Computed values

* YNbO4 (space group P2/c), +2.4% uniaxial strain along [100]: CHGNet 0.3.0 (machine-learned potential) lowest optical phonon frequency at Γ (imaginary shown as negative) 119.8 cm^-1
* ordered In0.25Ga0.75P0.25As0.75 (space group No. 25): r2SCAN+D3(BJ) volume 23 Å3/atom
* Cu2HgSnSe2Te2 (space group Fmm2), -0.5% uniaxial strain along [010]: DFT-PBEsol volume 27 Å3/atom
* Cu3Ru (space group No. 65): DFT-HSE06 (remark: without LO-TO splitting) ω_max(Γ) 258 cm^-1
* CuZrHf (space group No. 123): DFT-r2SCAN computed band-gap energy 0.0 eV
* MgCdZn2Se2S2 (space group C2), -2.25% biaxial strain in the (001) plane: HISS (remark: without LO-TO splitting) ω_max(Γ) 375 cm^-1
* argon (space group No. 223): HSE06+D3 mass density 1.466 g/cc [expt.: Ar (fcc, Fm-3m): density 1.623 g/cm³ (at triple point)]
* CaBaOS (space group No. 186): AK13 direction-averaged optical dielectric constant 3.306, polarization-averaged long-wavelength refractive index 1.818, signed birefringence (n_ε − n_ω) -0.005
* AlB2-type hafnium diboride, +2.25% biaxial strain in the (10-10) plane: DFT-PBEsol volume 10 Å3/atom [expt.: unstrained HfB2 (P6/mmm): volume 9.90 Å³/atom (diffraction)]
* CaNi4AsP2 (space group P4/mmm): MS-B86bl volume 14 Å3/atom
* MoRe2Ti (space group No. 225): WC volume 15 Å3/atom
* CdCsAs (space group No. 129): DFT-r2SCAN computed band-gap energy 0.5 eV